Simulation summary

D019 Fe3Ga (P6_3/mmc, no. 194), +1.6% biaxial strain in the (10-10) plane; MS-B86bl; mean atomic volume 12.1 Å³ per atom [experimental value: unstrained Fe3Ga (Pm-3m): volume 12.67 Å³/atom (diffraction)]
ThOHF (R-3m); LDA; mean atomic volume 12.3 Å³ per atom
NaGaGeSe4 (I-4, no. 82); B3LYP; mean atomic volume 30.0 Å³ per atom
TiAuZnAl intermetallic (Pmmm, no. 47); LDA; mean atomic volume 14.8 Å³ per atom
LaY4Cu (P4/mmm); HSE; mean atomic volume 30.5 Å³ per atom
Rh3Ag intermetallic (Cmmm, no. 65); r²SCAN; mean atomic volume 14.5 Å³ per atom
Mg4HgSSe4 (R3m, no. 160); HSE; mean atomic volume 26.2 Å³ per atom
Zn2MgO3 (P-3m1); SG4; mean atomic volume 9.6 Å³ per atom
MgCN2 (Pnma, no. 62); PET-OMat-S (machine-learned potential); mean atomic volume 10.9 Å³ per atom
In4Ga3Sb2As5 (R3m); r²SCAN; mean atomic volume 27.8 Å³ per atom
Ta3W2Mo intermetallic (Cmmm, no. 65); N12; mean atomic volume 16.5 Å³ per atom
CGeSi (C2/m, no. 12); GGA-PBEsol; mean atomic volume 14.2 Å³ per atom
Hf2GeN (P63/mmc); GGA-PBEsol; mean atomic volume 14.9 Å³ per atom
calcium manganese arsenide CaMn2As2 (P-3m1, no. 164), +1% biaxial strain in the (0001) plane; GGA-PBEsol (remark: not the ground state); mean atomic volume 18.3 Å³ per atom
copper silver chloride Cu3AgCl4 (I-42m, no. 121), -0.8% biaxial strain in the (001) plane; HSE; mean atomic volume 21.8 Å³ per atom
potassium bismuth selenide KBiSe2 (R3m, no. 160), at 3 GPa; rev-vdW-DF2; mean atomic volume 28.4 Å³ per atom [experimental value: KBiSe2 (R-3m) at ambient pressure: volume 30.22 Å³/atom (298 K, diffraction)]
titanium niobium selenide Ti2NbSe6 (R-3, no. 148); rVV10; mean atomic volume 22.6 Å³ per atom
KCdCl2Br (P4/mmm, no. 123); LDA; mean atomic volume 28.1 Å³ per atom
Ga3AlAs2Sb2 (R3m, no. 160); MACE-MPA-0 (machine-learned potential); mean atomic volume 26.8 Å³ per atom
B20 PtAl (P213), -1.6% biaxial strain in the (111) plane; r²SCAN; mean atomic volume 14.3 Å³ per atom
C2H3AgClN (P2_1/m, no. 11); LDA; mean atomic volume 11.9 Å³ per atom
In2AlAsSb2 (I-4m2, no. 119), +3% biaxial strain in the (001) plane; r²SCAN; mean atomic volume 31.8 Å³ per atom
sodium magnesium tin selenide Na2MgSnSe4 (I-4, no. 82), at 1 GPa; GGA-PBEsol (remark: doubtful: it relaxed to a cell whose proportions differ from the given one's by over 8%); mean atomic volume 26.9 Å³ per atom
4Hb-TaS2 (P6_3/mmc, no. 194), -1% biaxial strain in the (0001) plane; optB88-vdW; mean atomic volume 19.2 Å³ per atom [experimental value: unstrained TaS2 (Fmm2): volume 35.06 Å³/atom (diffraction)]
Au3Cd intermetallic (Pm-3m, no. 221); MACE-MPA-0 (machine-learned potential); mean atomic volume 18.6 Å³ per atom [experimental value: Au3Cd (P4/mmm): volume 17.46 Å³/atom (diffraction)]
W2Pt (I4/mcm); N12; mean atomic volume 16.1 Å³ per atom
InSb-I, -1% uniaxial strain along [110]; GGA-PBEsol; mean atomic volume 34.5 Å³ per atom [experimental value: unstrained InSb (F-43m): volume 34.12 Å³/atom (diffraction)]
magnesium mercury zinc telluride MgHgZn2Te4 (P3m1, no. 156), -1% biaxial strain in the (0001) plane; GGA-PBEsol; mean atomic volume 30.4 Å³ per atom
cubic ZnO2, -3% biaxial strain in the (001) plane; GGA-PBEsol; mean atomic volume 9.3 Å³ per atom
TiAgAu (I4mm); PET-OMat-S (machine-learned potential); mean atomic volume 17.2 Å³ per atom
Ni2In3 intermetallic (P-3m1, no. 164), +1.6% uniaxial strain along [11-20]; LDA; mean atomic volume 17.0 Å³ per atom [experimental value: unstrained Ni2In3 (P-3m1): volume 17.65 Å³/atom (diffraction)]
beryllium zinc telluride BeZn4Te5 (R3m, no. 160); r2SCAN+D3(BJ)-ATM; mean atomic volume 27.0 Å³ per atom